When InAl2N3 in No. 36 (+0.75% uniaxial deformation along [001]) is calculated with r²SCAN, the effective mass of electrons is 0.26 mₑ.

We ran LDA on Sn2Pt2S7Se in No. 156 and found that its computed band gap is 0.41 eV.

When CoNiO2 in No. 166 (+1.5% uniaxial deformation along [0001]) is calculated with PBEsol, the average strain perpendicular to the loading direction is -0.680 %.

When VSn3O8 in No. 3 is calculated with PBEsol, the density ρ is 6.495 g/cm^3, the average distance from each atom to its closest neighbor is 1.974 Å, the unit-cell parameter a is 4.668 Å, the b-axis lattice constant is 5.683 Å, the c lattice constant is 5.158 Å and the β (conventional cell) is 91.07 degrees.

When Co2AgCu in P-6m2 is calculated with r²SCAN, the total magnetic moment per atom is 0.91 μB per atom.

We ran LDA on tetragonal GeO2 and found that its effective mass of electrons is 0.24 mₑ.

We ran PBEsol on Pb2ZrTiO6 in No. 99 (-3% (100) biaxial strain, out-of-plane dimension fixed) and found that its static dielectric constant ε_0 is 175.8. In experiments on PbZr0.5Ti0.5O3 (tetragonal perovskite, mainly c-axis oriented, slight rhombohedral content, P4mm), the static permittivity is 250 (film, along c, 300 K, LCR meter).

When MgZnTe2 in No. 156 (under biaxial strain of +1.2% in the (0001) plane) is calculated with PBEsol, the direction-averaged hole mass m_h (harmonic mean) is 0.297 mₑ, the elastic strain energy is 1.697 meV per atom and the average of the two in-plane principal stresses (tension taken as positive) is 0.940 GPa.

We ran r²SCAN on TaWC2 in No. 12 (shear strain of +3% between the [001] and [010] directions) and found that its density of electronic states g(E) within roughly 0.4 eV on either side of the Fermi level is 0.368 states/eV per atom, its elastic strain energy is 3.282 meV per atom and its shear stress τ is 3.958 GPa.

We ran r2SCAN+D3(BJ) on TiSnTaS6 in No. 156 and found that its formation energy is -1.10 eV per atom.

When GaAl6BAs8 in P-42m is calculated with PBE, the density ρ is 3.929 g/cm^3, the average distance from each atom to its closest neighbor is 2.372 Å, the unit-cell parameter a is 5.625 Å, the c lattice constant is 11.25 Å and the average As-site bond length (first coordination sphere) is 2.409 Å.

We ran PBEsol on HfTi3Si4 in No. 59 and found that its average volume per atom is 15.1 A^3/atom.